According to DFT-PBEsol, Cu3GaLiNi3 (space group Amm2) has an electronic DOS in a window of about ±0.2 eV centered on the Fermi energy of 0.540 states/eV per atom.
At the DFT-PBEsol level, Ge2Si5Sn5 (space group P3m1) shows an electronic DOS in a window of about ±0.4 eV centered on the Fermi energy of 0.171 states/eV per atom.
According to DFT-PBEsol, A-lanthanum oxide (+1.6% (0001) biaxial strain, out-of-plane dimension fixed) has a computed VBM–CBM gap of 3.66 eV. Experimentally, unstrained La2O3 (P-3m1) has a band gap of 6.0 eV (indirect, approximate).
According to DFT-PBEsol, ordered Cd0.8Hg0.2S (space group P3m1) (ordered, space group P3m1, 10% unlike pairs) has a relative energy taking the P3m1 atomic ordering with 20% unlike-species pairs as zero of -0.383 meV/atom.
According to PBE+D3(BJ), ordered WSe1.75Te0.25 (space group P3m1) (under biaxial strain of -2.4% in the (0001) plane) has an a of 3.226 Å, a unit-cell parameter c of 26.07 Å, a crystal density of 10.00 g/cc, a nearest-neighbor distance averaged over all atoms of 2.538 Å, a d_min(Se–first shell) of 2.517 Å and a first-shell Se bond distance (max.) of 2.525 Å.
According to DFT-PBEsol, a 2D form of Hf4Se10Sn (remark: doubtful: the gap is so narrow that the bands may be inverted) has a hole effective mass (harmonic mean over directions) of 0.223 m₀.
At the MACE-MPA-0 (machine-learned potential) level, CdHg2S3 (space group C222) (remark: without LO-TO splitting) shows a top zone-centre optical mode of 253 1/cm.
According to DFT-PBEsol, AlAsGa2Li2 (space group P3m1) (+3% (10-10) biaxial strain, out-of-plane dimension fixed) (remark: doubtful) has a ΔE vs. the undeformed cell of 11.33 meV/atom.
At the DFT-PBEsol level, sodium bismuthide (space group Fm-3m) (P = 2 GPa) shows a computed VBM–CBM gap of 0.00 eV. When Na3Bi (P63/mmc) is measured, the band gap is 0.36 eV (film, 1 layer, 5 K, scanning tunnelling spectroscopy).
At the DFT (r2SCAN) level, Ge2HfSi2Ti (space group C2) shows an average distance from the Hf site to its 10 nearest neighbors of 2.793 Å.
According to GFN1-xTB (tight binding), ordered Ge0.1Si0.9 (space group R3m) has a hole effective mass (harmonic mean over directions) of 0.288 m₀, a modulus of rigidity (Hill average) of 45.38 GPa, an aggregate Young's modulus Y (VRH) of 115.2 GPa, a second-order elastic constant C11 of 150.7 GPa and a second-order elastic constant C12 of 53.43 GPa.
At the DFT-PBEsol level, ordered Ge0.125Si0.875 (space group Amm2) (P = 4.5 GPa) (remark: without LO-TO splitting) shows a top zone-centre optical mode of 524 1/cm.
According to PW91, AgCu2Sn (space group F-43m) (P = 4 GPa) has an electronic DOS in a window of about ±0.2 eV centered on the Fermi energy of 0.219 states/eV per atom and an average Fermi velocity of 12.01 10⁵ m/s.
At the rev-vdW-DF2 level, GeMnSSe (space group Pm) shows a mean atomic volume of 19.8 Å³ per atom.
At the DFT (r2SCAN) level, BaCa2O12SrTi4 (space group I4/mmm) (under biaxial strain of +3% in the (001) plane) shows a ΔE vs. the undeformed cell of 23.92 meV/atom and an average in-plane stress (tensile positive) of 10.13 GPa.
At the DFT-PBEsol level, Ge5Se2Te3 (space group R-3m) (at 0.5 GPa) shows a mean atomic volume of 23.8 Å³ per atom.
According to PET-OMat-S (machine-learned potential), WMoNi2 (space group Pmm2) (+1.6% biaxial strain in the (100) plane) has a mean atomic volume of 13.5 Å³ per atom.
According to DFT (r2SCAN), Ba5Nb4MnO15 (space group R-3m) has a magnetization M of 0.22 μB per atom.
According to PET-MAD-S 1.6 (machine-learned potential), AlC4SiZr6 (space group P-6m2) has a second-order elastic constant C44 of 110.2 GPa, a Poisson's ratio (Voigt–Reuss–Hill average) of 0.227, a longitudinal wave velocity of the polycrystalline aggregate of 7.006 km/s, an isotropic aggregate VS of 4.163 km/s and a Debye temperature ΘD from the average sound velocity of 548.6 K.
At the DFT-PBEsol level, Ca2GeN4Ti (space group I-4) (under biaxial strain of -1% in the (001) plane) shows a (001) out-of-plane strain of 2.286 %.
At the DFT (r2SCAN) level, ordered Zr0.5Ti0.5Si2 (space group Amm2) (under biaxial strain of +2.4% in the (001) plane) shows a computed VBM–CBM gap of 0.00 eV.
According to DFT (r2SCAN), YScTaNbO8 (space group P2) (-3.6% uniaxial strain along [001], other dimensions held) has a hole effective mass (harmonic mean over directions) of 1.809 m₀, a ΔE vs. the undeformed cell of 15.41 meV/atom and a uniaxial stress (tension positive) of -11.08 GPa.
According to PET-OMat-S (machine-learned potential), ScBi2FeO6 (space group C2/m) has a lowest ω_opt(Γ) (< 0 if imaginary) of -244.2 1/cm.
According to PBE+D3(BJ), Mn5O12Sb (space group C2/m) has a d_min(O–first shell) of 1.937 Å and a first-shell O bond distance (max.) of 2.025 Å.
According to PBE+D3(BJ), ordered InSe0.5S0.5 (space group P-6m2) (remark: doubtful) has a crystal density of 5.143 g/cc and a unit-cell parameter c of 16.29 Å.
According to rSCAN, ordered Sc0.5In0.5N (space group P4/mmm) has a second-order elastic constant C33 of 316.2 GPa and a second-order elastic constant C44 of 142.8 GPa.
According to MACE-MPA-0 (machine-learned potential), Co2RuSi6 (space group P-3m1) has a mean atomic volume of 13.7 Å³ per atom.
According to GW (G₀W₀@PBE), beta-beryllium oxide has a computed VBM–CBM gap of 9.96 eV. In experiments on BeO (wurtzite, P63mc), the band gap is 10.6 eV.
At the DFT-PBEsol level, HfNb (space group R-3m) shows a crystal density of 11.45 g/cc, a nearest-neighbor distance averaged over all atoms of 3.020 Å, an a of 3.041 Å, a unit-cell parameter c of 14.74 Å and a minimum distance from Nb to any other atom of 3.020 Å.
At the DFT-PBE level, ordered W0.5Mo0.5S3 (space group P4mm) shows a ΔHf of -0.10 eV per atom.
At the DFT-PBE level, AlAsInP (space group P3m1) (+3% axial strain in the [11-20] direction) shows an a of 4.108 Å, a unit-cell parameter c of 6.774 Å, a crystal density of 4.076 g/cc, a nearest-neighbor distance averaged over all atoms of 2.498 Å, a d_min(Al–first shell) of 2.463 Å and a first-shell Al bond distance (max.) of 2.503 Å.
At the DFT-PBE level, tetragonal SiS2 (space group I-42d) (+0.8% biaxial strain in the (001) plane) shows a lowest ω_opt(Γ) (< 0 if imaginary) of 110.3 1/cm, an average high-frequency dielectric constant of 5.038, a long-wavelength refractive index n∞ averaged over polarisation directions of 2.245 and a linear birefringence (e-ray index minus o-ray index) of 0.027.